First-principles data

* NiPtRu₂ [Cm], (010)-oriented surface, 8.0 Å thick film: DFT (PBE) work function 4.46 eV
* Pb₆SeTe₅ [P2/m]: DFT (r2SCAN) theoretical widest gap near the Fermi level 0.871 eV, theoretical gap between filled and empty levels 0.871 eV
* ZnTe [F4̄3m], (110)-oriented surface, 17.2 Å thick film: DFT (PBEsol) mean distance to the nearest neighbour 2.599 Å, distance between the film's outermost nuclei 15.41 Å, shortest distance between two atoms 2.569 Å
* fcc Ir [Fm3̄m], neutral Cᵢ defect, 27-atom supercell, elemental reference states: DFT (PBE) formation energy 2.65 eV
* ordered Cs₀.₇₅Rb₀.₂₅H [Pm3̄m]: PBE+D3 electron effective mass 0.49 electron masses
* InI [Cmcm], (010) surface, 12.4 Å film: HSE06@PBE electron affinity 2.93 eV
* ordered Ge₀.₂₅Si₀.₇₅ [P3m1], Sb_Si defect (site 8 of 9), 1 in every 27 substituted: RPBE theoretical widest gap near the Fermi level 0.256 eV, theoretical gap between filled and empty levels 0.000 eV
* CdZn4S4Se [Imm2], neutral Zn vacancy (site 4 of 4), 30-atom cell, from the pure elements: MACE-MPA-0 (machine-learned potential) formation energy 3.48 eV
* La2Al3Si [P-6m2]: DFT (PBEsol) density of states within about 0.4 eV of the Fermi level 0.492 states/eV per atom
* hexagonal Pt₂Si, (101̄0)-oriented surface, 16.9 Å thick film: DFT (PBEsol) surface energy 1.78 J/m²
* AlPO₄ [P2₁]: hybrid DFT (HSE06) theoretical band gap 7.29 eV; vs experiment: AlPO4 (phase not stated): optical gap = 8.1 eV
* zinc-blende ZnSe [F-43m], (110) surface, 17.9 Å film: DFT (PBEsol) electron affinity 4.08 eV; vs experiment: electron affinity = 4.12 eV ((110) face, photoemission ionisation energy minus band gap)
* Sb₃GaSeS₃Te₂ [Cm], nanosheet, 1-layer: HSE06@PBE (remark: doubtful) electron affinity 4.91 eV
* Cu₂CaSrO₄ [P4/mmm], neutral Ca_Sr defect, calculated in a cell of 32 atoms: DFT (PBE) mean outward shift of the defect site's first shell of neighbours -0.069 Å, largest shift of a host atom 0.072 Å
* PtCs₂Cl₅F [I4mm]: DFT (PBEsol) formation energy -1.49 eV per atom
* body-centered cubic K, (111)-oriented surface, 7.6 Å thick film: DFT (r2SCAN) (remark: doubtful: the k-mesh, or the interpolation on it, may be too coarse) density of states within about 0.2 eV of the Fermi level 0.843 states/eV per atom
* NiCoCaAs₂ [I4̄m2]: MACE-MPA-0 (machine-learned potential) shear modulus (Hill average) 32.49 GPa, Young's modulus (Hill average) 84.84 GPa, elastic constant C11 153.8 GPa, elastic constant C12 38.10 GPa, elastic constant C13 49.14 GPa, elastic constant C33 90.05 GPa
* orthorhombic NbSrO₃: DFT (PBEsol) density of states within about 0.4 eV of the Fermi level 0.258 states/eV per atom
* Ag2NiSn [P4/nmm]: DFT (PBEsol) volume 16.1 Å³ per atom
* AgRhBaAs₂ [I4̄m2], (100)-oriented surface, 8.9 Å thick film: DFT (PBE) surface energy 0.42 J/m²
* Bi₂In₂Ni₃ [C2/m], (001)-oriented surface, 15.4 Å thick film: DFT-LDA (remark: doubtful: it includes the strain energy of another functional's geometry) surface energy 0.80 J/m²
* CrNaSe₂ [R3̄m], Te_Se defect, 1 in every 14 substituted: DFT (PBEsol) net spin moment of the cell 21 μB, largest spin moment on one atom 2.829 μB
* NbTaLi₂O₆ [R3̄], (112̄0)-oriented surface, 10.3 Å thick film: DFT (PBE) electron affinity 3.82 eV
* TeMoO₆ [P4cc]: DFT (r2SCAN) electron effective mass 0.39 electron masses